Calculations on the Ti2VC2 (001) surface [C2/m] (5.5 Å slab) with PBEsol+DMFT yield a computed energy gap of 0.00 eV.

With HSEsol, we obtain for the ordered In0.2Al0.8As0.6Sb0.4 (100) surface [C2] (9.4 Å slab) a computed energy gap of 1.29 eV.

With SCAN+rVV10, we obtain for the HgGeSe (100) surface [P21/m] (3.9 Å slab) a computed energy gap of 1.18 eV.

Calculations on a sheet of PbSnS2 [P21/c] (3 layers) with GW (G0W0 from r2SCAN) yield a computed energy gap of 1.80 eV. In experiments on bulk PbSnS2 (Pnma), the optical gap is 1.05 eV.

With PBEsol+DMFT, we obtain for the BaVAsO6 (11-20) surface [P312] (5.0 Å slab) a computed energy gap of 3.83 eV.

With DFT-r2SCAN, we obtain for PdTl6 [P4/mmm] a computed energy gap of 0.00 eV.

Calculations on the NbRuNiAl (110) surface [F-43m] (4.3 Å slab) with SG4 yield a computed energy gap of 0.00 eV.

With DFT-HSE06, we obtain for the Pd3AuSn (001) surface [C2/c] (6.9 Å slab) a computed energy gap of 0.00 eV.

Calculations on Rb2MgCl2I2 [I4/mmm] with HISS+SOC yield a computed energy gap of 4.81 eV.

Calculations on Al3InNPAs2 [Pmm2] with M06-SX yield a computed energy gap of 1.08 eV.

Calculations on FePt2Ni [C2/m] with DFT-HSE06 yield a computed energy gap of 0.00 eV.

Calculations on the (010) surface of Pd3CuGa2 [Ibam] (6.6 Å film) with HSE12s yield a computed energy gap of 0.00 eV.

With HSE06+D3, we obtain for a 2D form of ZrSnSe4 [P21/m] (2-layer slab) a computed energy gap of 1.36 eV.

With HSEsol, we obtain for the (100) surface of Na2CdSiSe4 [I-4] (10.0 Å film) a computed energy gap of 2.87 eV.

With BEEF-vdW, we obtain for the ScPtCu (100) surface [I4mm] (8.4 Å slab) a computed energy gap of 0.00 eV.

Calculations on the (001) surface plane of westerveldite (FeAs) (8.9 Å slab) with HSEsol (remark: not the ground state) yield a computed energy gap of 0.00 eV. When bulk FeAs (Pnma) is measured, the band gap is 0 eV (metallic, no gap).

With r2SCAN+SOC, we obtain for ScZrN2 [P4/mmm] a computed energy gap of 0.00 eV.

Calculations on the ordered In0.2Ga0.2Al0.6As (010) surface [Cm] (4.1 Å slab) with DFT-HSE06 yield a computed energy gap of 2.48 eV.

Calculations on Sc5IrNi4 [P4/mmm] with DFT-PBEsol yield a computed energy gap of 0.00 eV.

With HISS, we obtain for the (010) surface of RaMg2S3 [Immm] (5.2 Å film) a computed energy gap of 4.25 eV.

With r2SCAN+rVV10, we obtain for YNiAu [P21/c] a computed energy gap of 0.00 eV.

With DFT-PBEsol, we obtain for the (11-20) surface of Mg4RhAu2Ag [R-3m] (6.8 Å film) a computed energy gap of 0.00 eV.

Calculations on TiTaW [P3m1] with HSE12s yield a computed energy gap of 0.00 eV.

Calculations on orthorhombic CrB with LAK yield a computed energy gap of 0.00 eV. Experiment gives it a band gap of 0 eV (orthorhombic, Bf type, metallic, no gap).